Calculated properties

TiRh [#123] by HSE06+D3 -> unit-cell parameter a 2.885 Å, c-axis lattice parameter 3.348 Å; vs experimental value: a = 2.95, c = 3.36 Å (tetragonally distorted CsCl type)
rutile chromium dioxide by BLYP -> unit-cell parameter a 4.489 Å, c-axis lattice parameter 2.947 Å; vs experimental value: a = 4.41, c = 2.91 Å (tetragonal)
CeRh3 [#221] by r²SCAN+D4 -> unit-cell parameter a 4.018 Å; vs experimental value: a = 4.023 Å (diffraction)
AlB2-type magnesium diboride [#191] by HSE06+D3 -> unit-cell parameter a 3.041 Å, c-axis lattice parameter 3.433 Å; vs experimental value: a = 3.084, c = 3.522 Å (AlB2 type)
geikielite (MgTiO3) [R-3] by vdW-DF-cx -> unit-cell parameter a 5.063 Å, c-axis lattice parameter 13.893 Å; vs experimental value: a = 5.07, c = 13.95 Å (geikielite)
K2Mo2O7 (potassium dimolybdate) [#2] by HSE06+D3 -> unit-cell parameter a 6.870 Å, lattice constant b 7.172 Å, c-axis lattice parameter 7.489 Å, unit-cell parameter α 82.42 °, unit cell parameter beta 68.73 °, unit cell angle ∠(a, b) 85.88 °
PbCu2O2 [#15] by PBEsol -> unit-cell parameter a 8.058 Å, lattice constant b 8.190 Å, c-axis lattice parameter 6.041 Å, unit cell parameter beta 132.99 °; vs experimental value: a = 8.223, b = 8.289, c = 6.015 Å (diffraction, on the paper's own axes)
Ta3N5 [Cmcm] by vdW-DF3-opt2 -> unit-cell parameter a 3.887 Å, lattice constant b 10.270 Å, c-axis lattice parameter 10.289 Å; vs experimental value: a = 3.886, b = 10.212, c = 10.262 Å (diffraction, on the paper's own axes)
α-quartz germanium dioxide by r²SCAN+D4 -> unit-cell parameter a 4.947 Å, c-axis lattice parameter 5.656 Å; vs experimental value: a = 4.987, c = 5.652 Å (α-quartz type, 299 K)
scheelite-type sodium periodate [#88] by PBE+D3 -> unit-cell parameter a 5.343 Å, c-axis lattice parameter 11.948 Å; vs experimental value: a = 5.331, c = 11.954 Å (tetragonal)
β-potassium hexafluoroaluminate [#87] by PBE -> unit-cell parameter a 13.560 Å, c-axis lattice parameter 8.733 Å
Li2In2SiS6 [Cc] by PBE -> unit-cell parameter a 12.270 Å, lattice constant b 7.149 Å, c-axis lattice parameter 12.257 Å, unit cell parameter beta 110.05 °; vs experimental value: a = 12.074, b = 7.022, c = 12.08 Å (single crystal, 296 K, single-crystal diffraction, on the paper's own axes)